| crystal | space group | case | experimental value | theory | remark | result |
|---|---|---|---|---|---|---|
| ZrTiZn | P4/nmm | - | - | GGA-PBEsol | - | B0 112 GPa |
| Ca₂Ti₂SnSiO₁₀ | C2 | (010) in-plane biaxial strain of +0.75% | - | HSE06 hybrid DFT | - | maximum first-shell bond length around tin 1.924 Å; ε⊥ (normal to the (010) plane) -0.502 % |
| Sc₃Zn₂Sn | P4/mmm | - | - | GGA-PBEsol | - | average volume per atom 19.2 A^3/atom |
| aluminum niobate (AlNbO₄) | I4₁md | applied [001]–[100] shear of +1.5% | - | HSE12s | without LO-TO splitting | top zone-centre optical mode 904 cm⁻¹ |
| RuIn₃ | P4₂/mnm | - | - | r2SCAN meta-GGA | - | average volume per atom 22.5 A^3/atom |
| ZrNbF₆ | Fm3̄m | - | - | SevenNet-l3i5 (machine-learned potential) | - | wavenumber of the lowest-lying optical phonon at the Brillouin zone centre (negative if imaginary) 18.39 cm⁻¹ |
| K4ZnSb2 | R-3m | - | - | HSE06 hybrid DFT | - | me* 0.24 m₀ |
| TaNi | P4/nmm | (001) in-plane biaxial strain of +1.5% | - | HISS | - | average volume per atom 14.3 A^3/atom |
| barium iron tantalate (Ba₂FeTaO₆) | Fm3̄m | - | - | PBE0 | not the ground state | average volume per atom 13.3 A^3/atom |
| yttrium orthovanadate (YVO₄) | I4₁/amd | - | volume = 13.28 Å³/atom (diffraction) | DFT-LDA | - | average volume per atom 12.8 A^3/atom |
| SrRuTeO₆ | P312 | - | - | mBJ | - | net magnetic moment μ 0.22 μ_B/atom |
| KNaCa₂Br₆ | R3 | lattice fixed to that of KNaSr₂Br₆ | - | HSE06 hybrid DFT | - | avg. NN distance rNN 3.013 Å; mean Ca-site bond distance (CN = 6) 2.981 Å |
| SnV2O6 | C2/c | - | - | HSE06 hybrid DFT | - | heat of formation -2.06 eV/atom |
| Sc₃Y₂GaN₆ | P3m1 | lattice fixed to that of Sc₃In₂GaN₆ | - | HSE06 hybrid DFT | - | computed Eg 2.99 eV |
| CsCl-type RhIn | - | - | a = 3.2 Å (CsCl type (B2)) | GGA-PBEsol | - | a-axis length 3.190 Å; calculated density 11.14 g/cm³; avg. NN distance rNN 2.763 Å |
| PtSn₃S₈ | R3̄m | - | - | r2SCAN meta-GGA | - | computed Eg 1.14 eV |
| Au₅In | P4/mmm | - | - | DFT-LDA | doubtful: it includes the strain energy of another functional's geometry | heat of formation -0.03 eV/atom |
| brownmillerite Sr₂In₂O₅ | - | (100) in-plane biaxial strain of -2.4% | - | HSE06 hybrid DFT | - | computed Eg 2.20 eV |
| ScHf₂Rh₃ | P4/mmm | - | - | HISS | without LO-TO splitting | top zone-centre optical mode 257 cm⁻¹ |
| In2NP | R3m | - | - | PET-OMat-S (machine-learned potential) | - | wavenumber of the lowest-lying optical phonon at the Brillouin zone centre (negative if imaginary) 40.14 cm⁻¹ |
| ordered TiTe₂.₅Se₀.₅ | Pm | - | - | r²SCAN+D3(BJ) | - | average distance between Se and its 3 nearest neighbours 2.619 Å; average distance between Te and its 3 nearest neighbours 2.835 Å |
| Ag2CdGeO4 | I-4 | - | - | HSE06 hybrid DFT | - | computed Eg 1.21 eV |
| SrSnS₂ | Pmc2₁ | - | - | rev-vdW-DF2 | doubtful | harmonic average of the effective mass of holes over crystal directions 0.097 m₀ |
| Sc₆Sn₂C | Fm3̄m | - | - | HSE12 | - | computed Eg 0.00 eV |